Task: estimate the HSE06 result for Nb2MoPt in P4/mmm, No. 123 (remark: doubtful: it includes the strain energy of another functional's geometry).
Answer: energy of formation -0.4 eV per atom

Q: What does PBEsol give for Cd2B in P-3m1, No. 164?
A: The energy of formation is 0.3 eV per atom.

Task: estimate the HSE06 result for Mg2Sn3 in R-3m, No. 166.
Answer: energy of formation 0.0 eV per atom

Task: estimate the PBEsol result for Y6NbO12 in R-3.
Answer: energy of formation -3.4 eV per atom

Task: estimate the r2SCAN-L result for Cu3Sc2AlO6 in C2/m (remark: doubtful: it includes the strain energy of another functional's geometry).
Answer: energy of formation -2.4 eV per atom

Q: What does PBEsol give for BaPb3Se4 in Cmmm?
A: The energy of formation is -0.9 eV per atom.

Task: estimate the vdW-DF-cx result for ZnCdGeSe4 in I-4, No. 82 (remark: doubtful: it includes the strain energy of another functional's geometry).
Answer: energy of formation -0.4 eV per atom

Q: What does TM give for Be2SeS in Cmmm, No. 65?
A: The energy of formation is -0.9 eV per atom.

Q: What does LDA give for InYSn2 in P4/mmm, No. 123?
A: The energy of formation is -0.5 eV per atom.

Q: What does r2SCAN give for Sn2Si2CGe3 in Amm2, No. 38?
A: The energy of formation is 0.4 eV per atom.

Q: What does PBEsol give for Ca2AuN in R-3m?
A: The energy of formation is -0.8 eV per atom.

Q: What does rev-vdW-DF2 give for Hf4SiC2As in P-6m2, No. 187?
A: The energy of formation is -1.0 eV per atom.

Task: estimate the MS1 result for ZrSnO4 in I41md.
Answer: energy of formation -2.6 eV per atom

Q: What does r2SCAN-L give for Ba3Sr in P4/mmm, No. 123 (remark: doubtful: it includes the strain energy of another functional's geometry)?
A: The energy of formation is 0.0 eV per atom.

Q: What does SCAN give for LiNbOsPb in F-43m, No. 216?
A: The energy of formation is -0.1 eV per atom.

Q: What does PBEsol+D3(BJ) give for KLi5F6 in C2/m, No. 12?
A: The energy of formation is -3.0 eV per atom.

Task: estimate the LDA result for Ba2HfTaO6 in Fm-3m, No. 225.
Answer: energy of formation -3.5 eV per atom

Q: What does LDA give for Ta2NbWO6 in R3, No. 146 (remark: doubtful: it includes the strain energy of another functional's geometry)?
A: The energy of formation is -2.4 eV per atom.

Task: estimate the PBEsol result for Ti2WB2 in P4/mbm, No. 127.
Answer: energy of formation -0.7 eV per atom

Q: What does r2SCAN+D3(BJ) give for Nb8Ga in Fmmm, No. 69?
A: The energy of formation is -0.1 eV per atom.

Task: estimate the optB88-vdW result for Al2GaAs3 in R3.
Answer: energy of formation -0.5 eV per atom

Task: estimate the r2SCAN-L result for TiMoCu2Ge4 in P4mm, No. 99 (remark: doubtful: it includes the strain energy of another functional's geometry).
Answer: energy of formation -0.1 eV per atom

Q: What does HSE06 give for Ca2Ni4B4ON in Cmmm, No. 65?
A: The energy of formation is -0.8 eV per atom.

Q: What does HSE06 give for Sr2CaAl3 in P4/mmm (remark: doubtful: it includes the strain energy of another functional's geometry)?
A: The energy of formation is -0.1 eV per atom.

Task: estimate the HSE06 result for Ca2La4PdPt5 in I4/mmm, No. 139.
Answer: energy of formation -1.1 eV per atom

Q: What does MACE-MPA-0 (machine-learned potential) give for MgLaPt in P4/nmm, No. 129?
A: The energy of formation is -0.9 eV per atom.

Q: What does AM05 give for PbSiO4 in P2221 (remark: doubtful: it includes the strain energy of another functional's geometry)?
A: The energy of formation is -1.6 eV per atom.

Q: What does r2SCAN+SOC give for Al2C3N6 in R-3c?
A: The energy of formation is -0.6 eV per atom.

Task: estimate the PET-MAD-S 1.6 (machine-learned potential) result for Sc2Zr3Zn2 in R3m, No. 160.
Answer: energy of formation -0.2 eV per atom

Q: What does HSE06 give for platinum monogermanide (PtGe) in R-3m, No. 166 (remark: doubtful: it includes the strain energy of another functional's geometry)?
A: The energy of formation is -0.5 eV per atom.
When PtGe (Pnma) is measured, the formation enthalpy is -91 kJ/mol (by direct synthesis calorimetry).

Q: What does PBEsol give for MgLaCu in P4/nmm, No. 129?
A: The energy of formation is -0.1 eV per atom.

Q: What does r2SCAN give for Ba2HfTiRh2Sb4 in C222, No. 21?
A: The energy of formation is -0.8 eV per atom.